Calculated properties

Crystal  Symmetry  Case  Theory  Calculated band gap Eg [eV]  experiment
Cr2AlB2 MAB phase  -  -  PBE  0.00  -
Cu3Au-type Mg3In  -  -  revPBE  0.00  band gap = 0 eV (AuCu3 type, a metal, no gap)
AgAlSSe  Cc, No. 9  (010) in-plane biaxial strain of +1.5%, no out-of-plane cell relaxation  HSE06@PBE  2.43  -
monoclinic AlNbO4  C2/m, No. 12  sheared by +1.8% between the [001] and [010] axes  PBEsol  3.64  -
ZrSi2O6  C2, No. 5  -  revPBE  5.38  -
ZrPdGe2Si2  C2, No. 5  -  PBEsol  0.00  -
Sn2CO6  C222, No. 21  -  PBE0@PBE  4.27  -
AuCuO2  R-3m, No. 166  -  r²SCAN  0.00  -
YNbPtZn  Pm, No. 6  -1% (001) biaxial strain  PBE  0.00  -
TiNbSi4  Pmma  -  revPBE  0.00  -
LiScNb2O6  P4/mmm, No. 123  -  PBE  0.00  -
IrCo5  Amm2, No. 38  -  vdW-DF  0.00  -
Cd2SSe  P3m1, No. 156  -  GW (G0W0 from PBEsol)  1.33  -
Na5CoSO2  P4/mmm, No. 123  -1.5% (001) biaxial strain  PBE0  3.25  -
delafossite ScCuO2  R-3m, No. 166  -1.2% [0001] uniaxial strain  PBE0  4.39  unstrained ScCuO2 (3-layer polytype, R-3m): optical gap = 3.88 eV (powder, UV-vis absorption spectra)
MgTaNbO6  P42nm, No. 102  +2.25% (001) biaxial strain  PBEsol  2.42  -